DFT (PBEsol) predicts that Ba2HFI2 [P-4m2] (uniaxially strained by +1.6% along [110], zero transverse strain) has a lowest zone-centre optic mode frequency (negative when imaginary) of 62.25 1/cm, a mean clamped-ion dielectric constant of 4.329 and a polarization-averaged long-wavelength refractive index of 2.080.
WC gives ordered Mg0.5Cd0.5Se [P-4m2] (remark: doubtful: it includes the strain energy of another functional's geometry) a ΔH_mix relative to MgSe (F-43m) and CdSe (F-43m) of 2.121 meV per atom.
PET-OMat-S (machine-learned potential) predicts that Li2SrSe2 [P-3m1] has a lowest zone-centre optic mode frequency (negative when imaginary) of 98.19 1/cm.
r²SCAN+D3(BJ)-ATM predicts that ZnCdHfO4 [Amm2] has an E_f of -2.33 eV per atom.
r2SCAN meta-GGA gives Cs2RbTlCl4 [I4/mmm] (uniaxial strain ∥ [001]: +1%) a total energy per atom referenced to zero strain of 0.418 meV per atom and a uniaxial stress (tension positive) of 0.336 GPa.
r2SCAN meta-GGA predicts that In3B2P3As2 [Imm2] (remark: doubtful: the gap is so narrow that the bands may be inverted) has a harmonic mean of the directional hole effective masses of 0.127 m0.
LC-ωPBE predicts that ferroelectric LiNbO3 [R3c] (+2% biaxial strain in the (0001) plane) has a computed minimum direct energy gap of 10.52 eV. In the lab, unstrained LiNbO3 (R3c) shows a smallest direct gap of 4.0 eV (single crystal, 298 K, direct transition).
HSE03+SOC gives SrPd2P2 [P4/mmm] a volume per atom of 17.8 A^3/atom. Experimentally, SrPd2P2 (I4/mmm) has a volume of 17.48 Å³/atom (diffraction).